Calculated properties

Pd₇Tl (space group Fm3̄m); DFT-r2SCAN; N(E) within ~0.2 eV of EF: 1.349 states/eV per atom
NiCuAl (space group Imma), at 1.5 GPa; DFT (LDA); mean atomic volume: 11.8 Å³/atom
D03 Fe₃Al; DFT-r2SCAN (remark: doubtful); μ_orb of the most magnetic element: 0.062 μ_B
post-perovskite Fe₂O₃ (space group Cmcm), -1.2% isotropic strain within the (010) plane; DFT-r2SCAN; N(E) within ~0.2 eV of EF: 0.254 states/eV per atom; spin polarisation near the Fermi level: 50.19 %; max. atomic spin moment ms: 4.102 μ_B; elastic strain energy: 3.312 meV/atom; average in-plane stress (tensile positive): -4.123 GPa [experiment: unstrained Fe2O3 (R-3c): ordered moment 4.22 μB (for Fe)]
EuNi2In2 (space group C2/m); PET-OMat-S (machine-learned potential); mean atomic volume: 20.8 Å³/atom
Mn₂Ru₂PdPt₅Ni₆ (space group Fmm2); DFT-PBEsol; calculated electronic band gap: 0.00 eV
ordered AlP₀.₈Sb₀.₂ (space group R3m); DFT-HSE06; calculated electronic band gap: 0.54 eV
TlTiSe₂ (space group C2/c); vdW-DF-C09 (remark: doubtful: it includes the strain energy of another functional's geometry); E_f: -0.76 eV atom⁻¹
Hg₇Ag₂ (space group P3̄1m), with the lattice vectors of Au₇Ag₂; rSCAN; calculated electronic band gap: 0.00 eV
C₄H₈CuN₂O₄ (space group P2₁/c), at 4 GPa; MVS; calculated electronic band gap: 1.20 eV
C₄HN₅ (space group P2₁/c), +2.4% isotropic strain within the (010) plane; DD-r²SCANH; calculated electronic band gap: 7.06 eV
SrRuTeO₆ (space group P312); DFT-HSE06; E_f: -1.66 eV atom⁻¹